First-principles data

Calculations on orthorhombic AgNi₂Mn₃P₃ (Amm2) (+1.6% biaxial strain in the (001) plane) with PBEsol yield a volume of 12 Å³/atom. Calculations on orthorhombic Sn₂Cu₃Au₃ (Amm2) with PBE (remark: doubtful: it relaxed to a cell whose proportions differ from the given one's by over 8%) yield a volume of 18 Å³/atom. Experiment gives GaP (F-43m) a volume of 20.24 Å³/atom (diffraction). Calculations on wurtzite GaP with PBEsol yield a volume of 20 Å³/atom. Calculations on Li2AgSbO4 (P-6m2) with PBEsol yield a density of 4.992 g/cm³, a mean distance to the nearest neighbour of 2.060 Å, a lattice constant a of 3.645 Å, a lattice constant c of 8.889 Å and a mean distance from the Sb site to its 5 nearest neighbours of 2.042 Å. With MACE-MPA-0 (machine-learned potential), we obtain for θ-Ga₂Cu a lowest optical phonon at the zone centre (negative if imaginary) of 71.95 cm⁻¹. With WC, we obtain for tetragonal SnInLiSb₂ (P4̄m2) a lowest optical phonon at the zone centre (negative if imaginary) of 29.96 cm⁻¹. In the lab, AlSb (F-43m) shows a band gap of 1.62 eV (zincblende). Calculations on AlSb (F-43m) with HSE06 yield a computed band gap of 1.8 eV. Calculations on hexagonal W₂NbTaS₄Se₄ (P6̄m2) with r2SCAN+rVV10 yield a density of states within about 0.4 eV of the Fermi level of 0.381 states/eV per atom. Calculations on tetragonal Nb₅ZrCN₅ (P4mm) (-0.8% uniaxial strain along [001]) with PBEsol yield a mean transverse strain of 0.134 %. With PBEsol, we obtain for a freestanding sheet of CrAlP₂S₆ a mean distance to the nearest neighbour of 2.174 Å, a height between the outermost atoms of 2.888 Å, a lattice constant a of 5.874 Å and a mean distance from the Cr site to its 6 nearest neighbours of 2.351 Å. With PBEsol, we obtain for rhombohedral Mo₄W₂TaTi (R3̄m) a computed band gap of 0.0 eV. As measured, unstrained PtS2 (CdI2 type (C6), P-3m1) has a = 3.54, c = 5.02 Å. As measured, unstrained PtS2 (P-3m1) has a density of 7.66 g/cm³ (298 K). With PBE+D3(BJ), we obtain for PtS2 (P-3m1) (-0.8% uniaxial strain along [1-100]) a lattice constant a of 3.560 Å, a lattice constant c of 4.691 Å, a density of 8.318 g/cm³, a mean distance to the nearest neighbour of 2.386 Å, a shortest distance from Pt to its first shell of neighbours of 2.386 Å and a longest distance from Pt to its first shell of neighbours of 2.392 Å. Calculations on hexagonal AlLa₂As₃ (P6̄m2) (at 0.5 GPa) with PBE yield a density of states within about 0.2 eV of the Fermi level of 0.438 states/eV per atom. Calculations on monoclinic AlBN₂ (C2/m) with HSE06 yield a computed smallest direct gap of 4.043 eV. With PBEsol0, we obtain for rhombohedral TiPbO₃ (R3m) (-1% uniaxial strain along [0001]) a computed band gap of 3.9 eV. With PET-OMat-S+D3(BJ) (machine-learned potential), we obtain for tetragonal Ti₂CaPbO₆ (P4/mmm) a volume of 12 Å³/atom.